With PBEsol, we obtain for SnSi2Ge3 (I-4m2) a lowest ω_opt(Γ) (< 0 if imaginary) of 59.08 cm-1. With MACE-MPA-0 (machine-learned potential), we obtain for a neutral O interstitial (O(i)) in fcc palladium (27-atom cell, chemical potentials of the pure elements) a formation enthalpy of 1.25 eV. Calculations on the (11-20) surface of CuPt-ordered InP0.5As0.5 (8.5 Å thick layer) with r2SCAN yield an average nearest-neighbor distance ⟨d_NN⟩ of 2.556 angstrom, a slab thickness between the outermost nuclei of 7.074 angstrom and a shortest interatomic distance d_min of 2.522 angstrom. Calculations on the (0001) surface of rhombohedral antimony (R-3m) (11.1 Å thick layer) with LDA (remark: doubtful: it includes the strain energy of another functional's geometry) yield an E_surf of 0.35 J/m2. With LDA, we obtain for Sb substituting for Mg (site 1 of 2) in Mg2HgZnO4 (Pmmm) (under +1% of biaxial strain in the (100) plane, 25% Sb) a density of states within about 0.4 eV of the Fermi energy of 0.101 states/eV per atom. With PBE, we obtain for a (001) thin film of CaGe (ca. 8 Å thick, outermost calcium exchanged for gadolinium) a WF of 2.96 eV. With r2SCAN, we obtain for the (100) surface of CoNiGeSi (P21) (9.0 Å thick layer) a WF of 4.63 eV. With PBE, we obtain for a Se-for-Br substitution (Se(Br)) in B1 sodium bromide (substitution level 1/16) a substitution energy of 2.97 eV. Calculations on a neutral Si vacancy (next to 3 Mo, 5 Si and 2 W) in WMoSi4 (C2/m) (36-atom cell, from the pure elements) with PBEsol yield a formation enthalpy of 3.01 eV. Calculations on In2GaAlAs4 (Pmm2) with PET-OMat-S (machine-learned potential) yield an atomic volume of 26.5 Å3/atom. Calculations on a neutral Te vacancy defect (Vac(Te)) in RbFeTe2 (C2/c) (32-atom cell, chemical potentials of the pure elements) with PBE yield a formation enthalpy of 1.53 eV. Calculations on Mn2PtNi9 (Cmmm) with SCAN yield a density of states within about 0.4 eV of the Fermi energy of 0.783 states/eV per atom, a spin polarisation near the Fermi level of -49.03 % and a largest local magnetic moment (spin contribution) of 3.642 μ_B. With PBE+D3, we obtain for the (110) surface of SiSe2 (I-42d) (12.1 Å film) (remark: doubtful: it includes the strain energy of another functional's geometry) an E_surf of 0.61 J/m2. With HSE06@PBE, we obtain for BTaO4 (I41/amd) a calculated widest band gap in the vicinity of the Fermi level of 5.601 eV and a calculated electronic gap between occupied and empty levels of 5.601 eV. With PBEsol, we obtain for the (110) surface of ScZrGa2 (Pmmm) (4.8 Å thick layer) an average nearest-neighbor distance ⟨d_NN⟩ of 2.863 angstrom, a slab thickness between the outermost nuclei of 2.526 angstrom and a shortest interatomic distance d_min of 2.839 angstrom. With revPBE, we obtain for the (0001) surface of C40 niobium disilicide (P6222) (6.6 Å thick layer) (remark: doubtful: it includes the strain energy of another functional's geometry) an E_surf of 2.11 J/m2. With PBEsol, we obtain for ordered Hf0.375Ti0.625Si (Pm) a density of states within about 0.4 eV of the Fermi energy of 0.365 states/eV per atom. Calculations on a neutral P vacancy defect (Vac(P)) in filled skutterudite LaFe4P12 (34-atom simulation cell) with PBEsol yield an average outward relaxation of the first-neighbor shell around the defect of 0.128 angstrom and a maximum displacement of a host atom from its unrelaxed position of 0.251 angstrom. Calculations on the (11-20) surface of Zn4SSe2Te (P3m1) (4.1 Å thick layer) with PBE yield an electron affinity (EA) of 3.18 eV. With SevenNet-0 (machine-learned potential), we obtain for the (110) surface of NaCl-type barium telluride (4.9 Å thick layer) an E_surf of 0.32 J/m2. With r²SCAN+D3(BJ), we obtain for an atomically thin sheet of W2MoS3Se3 (Cm) (1 monolayer) a calculated smallest valence-to-conduction band gap at the same k-point of 1.753 eV. Calculations on a C-for-N substitution (C(N)) (site 3 of 4) in α-silicon nitride (substitution level 1/16) with PBE yield a net spin magnetization integrated over the cell of 1 μ_B and a largest local magnetic moment (spin contribution) of 0.364 μ_B. With PBEsol, we obtain for a Ni-for-Li substitution (Ni(Li)) in Li6CoCl8 (I4/mmm) (substitution level 1/12) a length of lattice vector a of 7.121 angstrom, a c-axis lattice parameter of 10.04 angstrom, an average distance from the dopant site to its 6 nearest neighbors of 2.417 angstrom and a relative change in volume per atom of -1.023 %. Calculations on a neutral Mg vacancy in MgO (Fm-3m) (54-atom cell) with PBE yield an average outward relaxation of the first-neighbor shell around the defect of 0.116 angstrom and a maximum displacement of a host atom from its unrelaxed position of 0.116 angstrom. With HSE06@PBE, we obtain for the (110) surface of CsCl-type potassium chloride (10.8 Å thick layer) a calculated E_gap of 5.45 eV. Measurements on bulk KCl (phase not stated) find a band gap of 8.5 eV (approximate, exciton absorption not clearly separated, optical absorption). With MACE-MPA-0+D3(BJ) (machine-learned potential), we obtain for ferroelectric lithium niobate an atomic volume of 10.8 Å3/atom. When it is measured, the volume is 10.61 Å³/atom (293 K, diffraction). Calculations on the (110) surface of tetragonal silver indium selenide (6.4 Å thick layer) with PBEsol yield an electron affinity (EA) of 4.38 eV. Calculations on a Bi-for-Te substitution (Bi(Te)) (site 2 of 3) in Hg2Zn4Se3Te3 (P3m1) (substitution level 1/9) with PBE yield a calculated electronic gap between occupied and empty levels of 0.000 eV. With PBE, we obtain for a (11-20) thin film of CaMg2Bi2 (film thickness ~10 Å) a length of lattice vector a of 7.721 angstrom, a length of lattice vector b of 8.296 angstrom, an average nearest-neighbor distance ⟨d_NN⟩ of 2.982 angstrom and a height difference Δz between the highest and lowest atoms of 7.635 angstrom. Calculations on H2CdO2 (P-3m1) with PBE+D3(BJ) yield an atomic volume of 10.0 Å3/atom. Measurements on H2CdO2 (Cm) find a volume of 9.85 Å³/atom (diffraction). With RPBE, we obtain for the (010) surface of Ga2Al2P3As (Cm) (9.8 Å thick layer) (remark: doubtful: it includes the strain energy of another functional's geometry) an E_surf of 0.57 J/m2. Calculations on the (10-10) surface of Pb2SnSeTe2 (P-3m1) (15.7 Å film) with PBE yield an average nearest-neighbor distance ⟨d_NN⟩ of 3.023 angstrom, a slab thickness between the outermost nuclei of 14.54 angstrom and a shortest interatomic distance d_min of 2.885 angstrom.